CdZn4Te5 in I-4m2, -0.5% uniaxial strain along [001] by bond-order (force field) => volume 28.6 Å³ per atom
Sc2TaNbO8 in Immm, orthorhombic, lattice fixed to that of Lu2TaNbO8 by GGA-PBE => calculated smallest direct gap 2.070 eV
IrCuAl2 in Cmme, orthorhombic by GGA-PBEsol => longest distance from Ir to its first shell of neighbours 3.153 Å
Ge3Si3N8 in R3, rhombohedral, (0001) biaxial strain, ε_∥ = -3.6%, ε_⊥ = 0 by PBEsol+D3 => calculated band gap 3.46 eV
ZrSiO4 in Cmmm by HSEsol => calculated band gap 3.01 eV; vs observed: ZrSiO4 (body-centred tetragonal, I41/amd): band gap = 6.5 eV (approximate)
NbMo3S7Se in P3m1, at 8 GPa by PBE+D3(BJ) => change in volume -9.725 %
Na3LiS4 in P-3m1, trigonal, (0001) biaxial strain, ε_∥ = +2.4%, ε_⊥ = 0 by DFT-LDA => calculated smallest direct gap 1.282 eV
Cs2HgBr4 in P21 by GGA-PBEsol => calculated band gap 2.33 eV
Cd5SSe4 in R3m by GGA-PBEsol => hole mass (harmonic mean over directions) 0.154 m_e
Ba2FeNbO6 in P4/mmm, tetragonal, input structure in space group P4/mmm by GGA-PBEsol (remark: not the ground state) => magnetic moment 0.38 μB per atom
Zr2NTe in Pmm2, +1.5% biaxial strain in the (100) plane by GGA-PBE => density of states within about 0.2 eV of the Fermi level 0.646 states/eV per atom, energy relative to the unstrained cell 6.588 meV/atom, mean in-plane stress, positive in tension 3.751 GPa
SnGeSi10 in Cm, monoclinic by GGA-PBE => lattice constant a 20.53 Å, lattice constant b 3.946 Å, lattice constant c 6.845 Å, density 2.998 g/cm³, mean distance to the nearest neighbour 2.380 Å, β of the conventional cell 109.4 °
ThRu3Si2 in P6/mmm, hexagonal by AM05 => density of states within about 0.2 eV of the Fermi level 0.620 states/eV per atom
anti-Ruddlesden-Popper Ca4P2O by PET-OMat-S (machine-learned potential) => volume 22.0 Å³ per atom
ScGa2AlO6 in R3, rhombohedral, shear strain of +2.4% between the [11-20] and [1-100] directions by MACE-MPA-0 (machine-learned potential) => energy relative to the unstrained cell 1.708 meV/atom, shear stress 2.256 GPa
MoAl3 in I4/mmm, tetragonal by RPBE => volume 15.3 Å³ per atom; vs observed: MoAl3 (Cm): volume = 15.11 Å³/atom (diffraction)